orthorhombic SrCuO2 (Cmmm)
functional: HSE06
volume: 13.2 Å³/atom

tetragonal WNbGeSi3 (P4/mmm)
functional: r2SCAN
volume: 14.4 Å³/atom

trigonal ordered Ge0.5Sn0.5S1.5Te0.5 (P3m1)
functional: rVV10
volume: 23.9 Å³/atom

rhombohedral Ca3La2 (R-3m), at 8 GPa
functional: HISS
volume: 32.9 Å³/atom

InGa4AlAs6 (P3m1)
functional: GFN1-xTB (tight binding)
volume: 23.8 Å³/atom

InGaO3 II
functional: LDA
volume: 11.2 Å³/atom
experimental value: volume 11.42 Å³/atom (diffraction)

Ge2C3 (C2/m)
functional: GFN1-xTB (tight binding)
volume: 11.3 Å³/atom

rhombohedral SrCaPt3Zn (R3m), at 5 GPa
functional: AM05
volume: 18.0 Å³/atom

tetragonal BeOsGe (I4mm)
functional: PBEsol
volume: 12.0 Å³/atom

Ga4N2AsSb (Pmm2)
functional: PET-MAD-S 1.6 (machine-learned potential)
volume: 17.9 Å³/atom

monoclinic InGa3NAs3 (Pm)
functional: r²SCAN+D3(BJ)
volume: 20.3 Å³/atom

triclinic CuInPbTe3Se (P1)
functional: HSE06
volume: 32.5 Å³/atom